r²SCAN gives Mn2Mo2NbC (P4_12_12) a largest atomic moment of 3.50 μB, a magnetisation of 0.00 T, a size of the spin polarisation at Fermi level of 0.00 % and a lead of parallel spins over the best other order of -153 meV per magnetic atom.

r²SCAN gives SrCa2BiN3 (C2/m) a largest atomic moment of 0.24 μB, a magnetisation of 0.00 T, a size of the spin polarisation at Fermi level of 0.00 % and a lead of parallel spins over the best other order of -46 meV per magnetic atom.

r²SCAN predicts that Fe2CaGe2 (C2/m) has a largest atomic moment of 2.68 μB, a magnetisation of 0.00 T, a size of the spin polarisation at Fermi level of 0.00 % and a lead of parallel spins over the best other order of -41 meV per magnetic atom.

r²SCAN gives K4Sr4PtTi3Ru4O24 (P-43m) a largest atomic moment of 1.40 μB, a magnetisation of 0.15 T and a lead of parallel spins over the best other order of -102 meV per magnetic atom.

r2SCAN+U gives TiNi3O5 (C2/m) a largest atomic moment of 1.68 μB, a magnetisation of 0.00 T and a lead of parallel spins over the best other order of -71 meV per magnetic atom.

r²SCAN predicts that PdMn2 (C2/m) (remark: the magnetic order is undecided) has a largest atomic moment of 3.99 μB, a magnetisation of 0.06 T, a size of the spin polarisation at Fermi level of 16 % and a lead of parallel spins over the best other order of -141 meV per magnetic atom.

r²SCAN gives SnCoFeTi (F-43m) a largest atomic moment of 1.80 μB, a magnetisation of 0.00 T, a size of the spin polarisation at Fermi level of 0.00 % and a lead of parallel spins over the best other order of -98 meV per magnetic atom.

r2SCAN+rVV10 gives ZnCoTiSb2 (R3m) a largest atomic moment of 1.18 μB, a magnetisation of 0.00 T, a size of the spin polarisation at Fermi level of 0.00 % and a lead of parallel spins over the best other order of -9 meV per magnetic atom.

r²SCAN gives Ta7Si2N10 (P6_3/mmc) (remark: the magnetic order is undecided) a largest atomic moment of 0.08 μB, a magnetisation of 0.03 T and a size of the spin polarisation at Fermi level of 59 %.

r2SCAN+rVV10 gives Mn2HfTe4 (P2/m) a largest atomic moment of 4.35 μB, a magnetisation of 0.00 T and a lead of parallel spins over the best other order of -122 meV per magnetic atom.

r2SCAN+U predicts that Fe2NiO4 (I2_12_12_1) has a largest atomic moment of 3.96 μB, a magnetisation of 0.00 T and a lead of parallel spins over the best other order of -192.9 meV per magnetic atom. When Fe2NiO4 (Fd-3m) is measured, the ordered moment is 4.73 μB (for Fe, octahedral site, neutron diffraction). When Fe2NiO4 (spinel, Fd-3m) is measured, the saturation magnetisation is 0.339 T (298 K).

r2SCAN+U gives WNiO4 (P2/c) a largest atomic moment of 1.70 μB, a magnetisation of 0.00 T and a lead of parallel spins over the best other order of -8 meV per magnetic atom. Experimentally, it has an ordered moment of 2.25 μB (for Ni, by neutron diffraction, on a single crystal).

r²SCAN predicts that Er2LuC2 (Fddd) (remark: 4f moments left out; the magnetic order is undecided) has a largest atomic moment of 0.05 μB, a magnetisation of 0.12 T and a size of the spin polarisation at Fermi level of 51 %.

r2SCAN+U predicts that CeCu2O4 (I41/a) has a largest atomic moment of 0.62 μB, a magnetisation of 0.00 T and a lead of parallel spins over the best other order of -10.4 meV per magnetic atom.

r²SCAN gives V2ScGe (P4/mmm) a largest atomic moment of 1.95 μB, a magnetisation of 0.00 T, a size of the spin polarisation at Fermi level of 0.00 % and a lead of parallel spins over the best other order of -191 meV per magnetic atom.

r2SCAN+rVV10 predicts that Pt2MnAsF3 (P-1) (remark: the magnetic order is undecided) has a largest atomic moment of 3.79 μB, a magnetisation of 0.45 T, a size of the spin polarisation at Fermi level of 22 % and a lead of parallel spins over the best other order of 0.0 meV per magnetic atom.

r²SCAN predicts that Ni11Ir (P4/mmm) (remark: the magnetic order is undecided) has a largest atomic moment of 0.83 μB, a magnetisation of 0.78 T, a size of the spin polarisation at Fermi level of 68 % and a lead of parallel spins over the best other order of 4 meV per magnetic atom.

r2SCAN+U gives Co2Fe6V3O20P (C2) a largest atomic moment of 3.93 μB, a magnetisation of 0.00 T and a lead of parallel spins over the best other order of -73 meV per magnetic atom.

HSE06 predicts that B1 MnO has a largest atomic moment of 4.25 μB, a magnetisation of 0.00 T and a lead of parallel spins over the best other order of -89 meV per magnetic atom. Experimentally, it has an ordered moment of 4.79 μB (for Mn).

r2SCAN+rVV10 predicts that WFe2Cu2S5 (P-1) has a largest atomic moment of 3.24 μB, a magnetisation of 0.01 T, a size of the spin polarisation at Fermi level of 43 % and a lead of parallel spins over the best other order of -327 meV per magnetic atom.

r2SCAN+U predicts that Co5AsO8 (C2/m) has a largest atomic moment of 2.88 μB and a magnetisation of 0.00 T.

r²SCAN predicts that Ag16Zn15MnF48 (I4/mmm) (remark: the magnetic order is undecided) has a largest atomic moment of 3.94 μB, a magnetisation of 0.06 T and a lead of parallel spins over the best other order of 0.0 meV per magnetic atom.

r²SCAN gives LaVAl2 (C2/m) a largest atomic moment of 2.09 μB, a magnetisation of 0.03 T and a size of the spin polarisation at Fermi level of 8 %.

r²SCAN predicts that IrCoP (Pnma) has a largest atomic moment of 1.49 μB, a magnetisation of 0.00 T, a size of the spin polarisation at Fermi level of 0.00 % and a lead of parallel spins over the best other order of -23.9 meV per magnetic atom.

r2SCAN+U predicts that Fe2FrCl7 (C2/c) has a largest atomic moment of 3.88 μB, a magnetisation of 0.00 T and a lead of parallel spins over the best other order of -31 meV per magnetic atom.

LAK gives RuSbO4 (I41md) a largest atomic moment of 0.61 μB, a magnetisation of 0.00 T and a lead of parallel spins over the best other order of -13 meV per magnetic atom.

r2SCAN+U gives Mn2LiO4 (P2_13) (remark: the magnetic order is undecided) a largest atomic moment of 3.94 μB, a magnetisation of 0.33 T and a lead of parallel spins over the best other order of 0.0 meV per magnetic atom.

r²SCAN predicts that dhcp Co (P63/mmc) has a largest atomic moment of 1.92 μB, a magnetisation of 1.94 T, a size of the spin polarisation at Fermi level of 59 % and a lead of parallel spins over the best other order of 147 meV per magnetic atom. As measured, Co (hcp, P63/mmc) has a saturation magnetisation of 1.817 T. As measured, Co (phase not stated) has an ordered moment of 1.71 μB (for Co, spin moment, 3d plus 4s, neutron diffraction).

r²SCAN gives CuVSi (Pmma) a largest atomic moment of 0.94 μB, a magnetisation of 0.00 T, a size of the spin polarisation at Fermi level of 0.00 % and a lead of parallel spins over the best other order of -16 meV per magnetic atom.

r²SCAN predicts that NiCdCa5Se7 (R3m) has a largest atomic moment of 1.43 μB, a magnetisation of 0.00 T and a lead of parallel spins over the best other order of -12 meV per magnetic atom.

r2SCAN+U gives SrGdMnRhO6 (P21) (remark: the magnetic order is undecided) a largest atomic moment of 6.87 μB, a magnetisation of 1.01 T and a lead of parallel spins over the best other order of 1 meV per magnetic atom.

revTPSS gives YMnCo4 (F-43m) a largest atomic moment of 3.72 μB, a magnetisation of 1.38 T, a size of the spin polarisation at Fermi level of 81 % and a lead of parallel spins over the best other order of 74 meV per magnetic atom.